Simulation summary

rock-salt YN (Fm-3m) was studied in SevenNet-l3i5 (machine-learned potential) (remark: without LO-TO splitting), where its ω_max(Γ) equals 229 cm⁻¹.

Within PET-OMat-S (machine-learned potential), WTiN (Pmn21) (remark: without LO-TO splitting) is found to have an ω_max(Γ) of 632 cm⁻¹.

Within r2SCAN+D3(BJ), HfS2 (P-3m1) (using the HfSe2 cell parameters) (remark: without LO-TO splitting) is found to have an ω_max(Γ) of 312 cm⁻¹. In experiments on unstrained HfS2 (1T, P-3m1), the highest zone-centre phonon is 340.2 cm⁻¹ (300 K, Raman scattering).

Within SevenNet-l3i5 (machine-learned potential), Ag2WO4 (Fd-3m) (remark: without LO-TO splitting) is found to have an ω_max(Γ) of 836 cm⁻¹. In the lab, it shows a highest zone-centre phonon of 912 cm⁻¹ (powder, micro-Raman).

SiC (Amm2) (under biaxial strain of +3% in the (001) plane) was studied in PET-OMAD-S (machine-learned potential) (remark: without LO-TO splitting), where its ω_max(Γ) equals 822 cm⁻¹. Experiment gives unstrained SiC (3-layer polytype, F-43m) a highest zone-centre phonon of 795 cm⁻¹ (Raman).

Within optB88-vdW, tetragonal AgI (remark: without LO-TO splitting) is found to have an ω_max(Γ) of 117 cm⁻¹. In the lab, AgI (P63mc) shows a highest zone-centre phonon of 112 cm⁻¹ (nanostructure, Raman scattering).

TiNiSi2 (P4/mmm) (+3% biaxial strain in the (001) plane) was studied in DFT (LDA) (remark: without LO-TO splitting), where its ω_max(Γ) equals 412 cm⁻¹.

Within optB88-vdW, TiAs (Fm-3m) ((001)-plane biaxial strain: -4.5%, cell clamped out of plane) (remark: without LO-TO splitting) is found to have an ω_max(Γ) of 336 cm⁻¹.

Within MACE-MPA-0+D3(BJ) (machine-learned potential), CdHgTe2 (P3m1) (remark: without LO-TO splitting) is found to have an ω_max(Γ) of 137 cm⁻¹.

Within MACE-MPA-0 (machine-learned potential), LiMn2O3 (C2/c) (remark: not the ground state; without LO-TO splitting) is found to have an ω_max(Γ) of 459 cm⁻¹.

alpha-MoTe2 (under biaxial strain of +2% in the (0001) plane) was studied in DFT (LDA) (remark: without LO-TO splitting), where its ω_max(Γ) equals 288 cm⁻¹. As measured, unstrained MoTe2 (P63/mmc) has a highest zone-centre phonon of 290 cm⁻¹ (micro-Raman).

Within DFT-r2SCAN, gamma-CuBr (+2% uniaxial deformation along [111]) (remark: without LO-TO splitting) is found to have an ω_max(Γ) of 137 cm⁻¹. Measurements on unstrained CuBr (F-43m) find a highest zone-centre phonon of 138 cm⁻¹ (single crystal, 80 K, Raman).

CdMg2Bi2 (P-3m1) was studied in SevenNet-l3i5 (machine-learned potential) (remark: without LO-TO splitting), where its ω_max(Γ) equals 184 cm⁻¹.

RbTlBr4 (P21/c) was studied in PET-OMat-S (machine-learned potential) (remark: without LO-TO splitting), where its ω_max(Γ) equals 168 cm⁻¹.

RbLiAu2 (P4/mmm) was studied in PET-MAD-S 1.6 (machine-learned potential) (remark: without LO-TO splitting), where its ω_max(Γ) equals 301 cm⁻¹.

Within WC, tetragonal HfO2 (under biaxial strain of +2% in the (110) plane) (remark: without LO-TO splitting) is found to have an ω_max(Γ) of 660 cm⁻¹. Experimentally, unstrained HfO2 (P21/c) has a highest zone-centre phonon of 773 cm⁻¹ (Raman scattering).

Within PET-MAD-S 1.6 (machine-learned potential), ZnSiN2 (R3m) (under biaxial strain of -0.8% in the (0001) plane) (remark: without LO-TO splitting) is found to have an ω_max(Γ) of 1021 cm⁻¹.

Hf2ZrSe6 (P-31m) (6 GPa) was studied in r2SCAN+rVV10 (remark: without LO-TO splitting), where its ω_max(Γ) equals 251 cm⁻¹.

Within PET-OMAD-S+D3(BJ) (machine-learned potential), HfSSe (P3m1) (+0.75% uniaxial deformation along [1-100]) (remark: without LO-TO splitting) is found to have an ω_max(Γ) of 306 cm⁻¹.

wurtzite MgTe (P63mc) (under biaxial strain of +2% in the (11-20) plane) was studied in DFT-PBEsol (remark: without LO-TO splitting), where its ω_max(Γ) equals 257 cm⁻¹.

BiTaS4 (Cmmm) was studied in MACE-MPA-0 (machine-learned potential) (remark: without LO-TO splitting), where its ω_max(Γ) equals 363 cm⁻¹.

cubic WO3 was studied in DFT-PBE (remark: without LO-TO splitting), where its ω_max(Γ) equals 549 cm⁻¹.

Cs2SnI6 double perovskite (-2% uniaxial deformation along [001]) was studied in DFT-PBEsol (remark: without LO-TO splitting), where its ω_max(Γ) equals 159 cm⁻¹.

Within PET-OMAD-S (machine-learned potential), TiTe2 (Fd-3m) (using the SnTe2 cell parameters) (remark: without LO-TO splitting) is found to have an ω_max(Γ) of 230 cm⁻¹.